Q: What does PBEsol give for Co3Ti2Sc in #123 (along: 0 0 1)?
A: The peak tensile stress σ_max of the ideal crystal is 26.8 GPa and the elongation at peak tensile stress is 28 %.

Task: estimate the r2SCAN result for Ni3Co3Fe in #176.
Answer: crystallographic density Dx 9.05 g/cm³, energy relative to the most stable decomposition products 31 meV atom⁻¹, energy of cohesion 4.72 eV per atom and N(EF) 0.58 per eV per atom

Q: What does r2SCAN give for a (100)-oriented SrLi2SiS4 surface in #121?
A: The ionisation energy is 6.57 eV.

Task: estimate the r2SCAN result for HgCuAgSiS4 in #82.
Answer: rigidity modulus 22 GPa and elastic modulus 61 GPa

Task: estimate the r2SCAN result for Al2SrAs2O7 in #155.
Answer: rigidity modulus 28 GPa and elastic modulus 73 GPa

Task: estimate the r²SCAN+DMFT at 600 K with a fixed double counting result for La2NiCu3 in Imm2 (double counting: fixed, bands: r2scan, kelvin: 600).
Answer: DMFT magnetic-ion character of the band-edge states (lesser of the two edge values, 0 if there is no gap or a broad band defines it) 0.00 %

Q: What does HSE06 give for MoHgO4 in #15?
A: The calculated min. direct gap is 3.84 eV.

Q: What does r2SCAN give for the (110) surface of half-Heusler ZrIrAs in F-43m?
A: The specific surface energy is 1.81 J/m2.

Q: What does a study of an altermagnet's splitting in HSE06 (with r²SCAN+U's k-mesh correction) give for InNiCsF6 in #74 (remark: from a coarse k-mesh)?
A: The HSE06-calculated average altermagnetic (AM) splitting of opposite-spin bands is 0.006 eV.

Task: estimate the r²SCAN+U result for MnCaSiO4 in #62.
Answer: cell volume per atom 12.8 Å^3/atom

Q: What does HSE06+D3 give for Cd5TeS4 in #119?
A: The ΔHf is -0.67 eV per atom.

Task: estimate the the RPA on the volume (on r²SCAN's orbitals) result for Al4GeO8 in #12.
Answer: RPA equilibrium volume 9.97 Å^3/atom

Task: estimate the r2SCAN result for Ti5In2N3 in #166.
Answer: cell volume per atom 13.3 Å^3/atom

Q: What does r2SCAN give for Ba3SnRuO7 in I4mm?
A: The rigidity modulus is 66 GPa and the elastic modulus is 169 GPa.

Task: estimate the HSE06 result for Hg2Ge2AsP3 in #5.
Answer: calculated band-gap energy 0.49 eV

Q: What does PBEsol+DMFT at 600 K with a fixed double counting give for V5Se8 in #12?
A: The DMFT magnetic-ion character of the band-edge states (lesser of the two edge values, 0 if there is no gap or a broad band defines it) is 0.00 %.

Q: What does diffusion Monte Carlo on cohesion (with LDA's fixed nodes) give for orthorhombic BaSi2?
A: The diffusion Monte Carlo cohesive energy is 4.07 eV per atom.

Task: estimate the r2SCAN result for NaInSi2O6 in C2/c.
Answer: ΔHf -2.64 eV per atom

Task: estimate the r2SCAN result for ThCr2Si2-type BaCo2As2 in I4/mmm.
Answer: bulk elastic modulus 71 GPa

Task: estimate the PBEsol+DMFT at 600 K with a fixed double counting result for Co2TiSc in #225 (double counting: fixed, bands: pbesol, kelvin: 600).
Answer: DMFT magnetic-ion character of the band-edge states (lesser of the two edge values, 0 if there is no gap or a broad band defines it) 0.00 %

Q: What does r2SCAN give for LaRu4P12 in Im-3?
A: The bulk elastic modulus is 173 GPa.
Experiment gives it a bulk modulus of 172 GPa (powder, high-pressure synchrotron XRD).

Task: estimate the HSE06+D3 result for Na2PdS2 in Cmc21.
Answer: magnetic moment per atom 0.00 μB per atom

Task: estimate the r2SCAN result for Ga2FeMn in #123.
Answer: ΔHf -0.18 eV per atom

Q: What does r²SCAN+rVV10 give for KNa2YI6 in R3?
A: The rigidity modulus is 6 GPa and the elastic modulus is 15 GPa.